CuInSn2P4 (space group I-4), neutral Sn-on-Cu antisite, 32-atom cell, from the pure elements / PET-OMat-S+D3(BJ) (machine-learned potential) / defect formation enthalpy ΔHf 2.02 eV
Ga₃In₃Se₂Te₄ (space group Cm), two-dimensional crystal, number of layers: 1 / r2SCAN+D3(BJ) (remark: doubtful) / CBM depth below vacuum 3.86 eV
In2AlGaO6 (space group R3) / r²SCAN / volume 10.6 Å^3/atom
Ba₂H₆Pt(110) surface (space group Cmce), slab thickness = 10.9 Å / HSE06 / calculated direct band gap 2.931 eV
Mg3Au (space group P63/mmc), (0001) surface, 12.8 Å film / r2SCAN+rVV10 (remark: doubtful) / DOS within ~0.2 eV of EF 0.328 states/eV per atom
SeTa₂ (space group P4/nmm) / r2SCAN+D3(BJ) / DOS within ~0.4 eV of EF 0.512 states/eV per atom
Al₃B₈Mg (space group P6/mmm), C(B) center (site 2 of 2), dopant: C, 12.5% / PBE / DOS within ~0.4 eV of EF 0.142 states/eV per atom
ordered AlP₀.₅As₀.₅ (space group R3m) / PBE / a-axis length 3.971 angstrom / cell parameter along the c axis 19.46 angstrom / density ρ 2.995 g cm⁻³ / average nearest-neighbor distance 2.410 angstrom / minimum interatomic distance 2.386 angstrom
AuBr, Te(Br) center in a sheet, dopant: Te, 25% / HSE06 (remark: doubtful: the cells may differ in a second way, such as a distortion that only some of them made, so their differences needn't come from the stated change) / calculated max. energy gap near EF 1.753 eV / calculated energy gap between occupied and unoccupied states 0.000 eV / net spin magnetisation per cell 0.000 Bohr magnetons / largest local spin magnetic moment μ_spin 0.000 Bohr magnetons
PPbSY, (110)-oriented film, about 12 Å thick, orientation given in the ordered crystal's axes, with bismuth in place of the outermost yttrium / HSE06 / calculated bandgap 0.18 eV
MoSSe (space group P3̄m1), two-dimensional crystal, number of layers: 2 / HSE06 / CBM depth below vacuum 4.43 eV
Heusler Co₂SnTi (space group Fm3̄m) / PBEsol / DOS within ~0.4 eV of EF 0.581 states/eV per atom / spin polarization near the Fermi level -5.11 % / largest local spin magnetic moment μ_spin 1.011 Bohr magnetons [measured: ordered moment = 1.03 μB (for Co, Moment per Co)]
AgInSn (space group P3m1) / PBE / formation energy 0.05 eV atom⁻¹
ordered Ge₀.₂₅Si₀.₇₅O₂ (space group C2), B(Si) center (site 1 of 2), 1/6 substitution / LAK / net spin magnetisation per cell 1 Bohr magnetons / largest local spin magnetic moment μ_spin 0.256 Bohr magnetons
orthorhombic PtSi (space group Pnma), (010) surface, 5.4 Å film / PET-OMat-S (machine-learned potential) / γ_surf 1.37 J/m2
Na₂O₄Se(010) surface (space group Fddd), slab thickness = 7.8 Å / vdW-DF-cx / ionisation energy 6.73 eV